First-principles data

* Cr2GeC MAX phase: r²SCANh E_form 0.01 eV per atom
* Ba2GdInSe5 (Cmc21): B3LYP E_form -1.89 eV per atom
* orthorhombic SiS2: revTPSS (remark: it relaxed far from the starting structure) E_form -0.73 eV per atom [measured: formation enthalpy -250.6 kJ/mol, or -0.8658 eV/atom (298 K)]
* chalcopyrite AgInTe2: HSE06 hybrid DFT E_form -0.42 eV per atom [measured: formation enthalpy -115.1 kJ/mol, or -0.2982 eV/atom (powder, 298 K, solid-state EMF at 420-489 K)]
* Bi3O4Cl (C2/c, monoclinic): r²SCAN+rVV10, corrected for spin-orbit coupling E_form -1.25 eV per atom
* GdSi (Pnma, orthorhombic): vdW-DF-cx E_form -0.86 eV per atom
* Ce15B8N25 (R-3c, rhombohedral): revPBE E_form -1.25 eV per atom
* Ba6SbB3S12 (P21/c): rVV10 E_form -1.52 eV per atom
* Bi2CdS4 (C2/m): DFT (PBEsol) E_form -0.46 eV per atom
* perovskite RbMnF3 (Pm-3m, cubic): RPBE E_form -2.52 eV per atom
* Ni2B (I4/mcm, tetragonal): r²SCAN0 E_form -0.10 eV per atom [measured: formation enthalpy -63.8 kJ/mol (tetragonal, 298 K)]
* K2Si2O5 (Cc, monoclinic): DFT (PBEsol) E_form -2.58 eV per atom [measured: formation enthalpy -2508.7 kJ/mol, or -2.889 eV/atom (monoclinic, 298 K)]
* alpha-CaH2: DFT (PBEsol) E_form -0.63 eV per atom [measured: formation enthalpy -45.1 kcal/mol (orthorhombic, C29 type)]
* TlBiTe2 (R-3m): optB88-vdW E_form -0.30 eV per atom
* A15 Nb3Ge: optB86b-vdW E_form -0.30 eV per atom
* YNiAl (P-62m, hexagonal): revTPSS E_form -0.56 eV per atom
* B1 PrAs: r²SCAN0 E_form -1.94 eV per atom [measured: formation enthalpy -73.4 kcal/mol (NaCl structure)]
* Os2Si3 (Pbcn, orthorhombic): PET-MAD (a learned potential that was trained on r²SCAN), at its own relaxed structure and not DFT's E_form -0.42 eV per atom [measured: formation enthalpy -0.429 eV/atom (298 K)]
* rutile-type OsO2: vdW-DF2 E_form -1.26 eV per atom [measured: formation enthalpy -294.55 kJ/mol (298 K)]
* YAu2 (I4/mmm): HSEsol E_form -0.90 eV per atom [measured: formation enthalpy -253.8 kJ/mol (high-temperature direct synthesis calorimetry)]
* Ta2AlC MAX phase (P63/mmc, hexagonal): HSE06 hybrid DFT E_form -0.65 eV per atom
* hexagonal La2O2S (P-3m1, trigonal): vdW-DF-cx E_form -3.28 eV per atom [measured: formation enthalpy -1724 kJ/mol (powder, average of compiled experimental values)]
* AgTe (Pnma, orthorhombic): DFT (PBE) E_form -0.04 eV per atom
* hexagonal CdS: MS2 E_form -0.64 eV per atom [measured: formation enthalpy -144.3 kJ/mol (wurtzite, 298 K)]
* orthorhombic RhGe: MACE-MPA-0 (a learned potential that was trained on PBE), at its own relaxed structure and not DFT's E_form -0.57 eV per atom [measured: formation enthalpy -110 kJ/mol, or -0.59 eV per atom (by direct synthesis calorimetry)]
* rock-salt CaS (Fm-3m): PBE0 E_form -2.35 eV per atom [measured: formation enthalpy -480 kJ/mol (298 K)]
* CrS (C2/c, monoclinic): HSE06 hybrid DFT E_form -1.03 eV per atom [measured: formation enthalpy -155.65 kJ/mol (monoclinic, 298 K)]
* chalcopyrite ZnSnAs2 (I-42d): r²SCAN+rVV10, corrected for spin-orbit coupling E_form -0.25 eV per atom [measured: formation enthalpy -58.6 kJ/mol]
* C15 NbCr2 (Fd-3m): vdW-DF-cx E_form -0.03 eV per atom [measured: formation enthalpy -20.9 kJ/mol]
* TiS3 (P21/m, monoclinic): OFR2 E_form -1.10 eV per atom
* HoIr (Pm-3m, cubic): vdW-DF-cx E_form -0.87 eV per atom [measured: formation enthalpy -161 kJ/mol (298 K, high temperature calorimetry)]
* monoclinic NaSbS2: HSE06 hybrid DFT E_form -0.73 eV per atom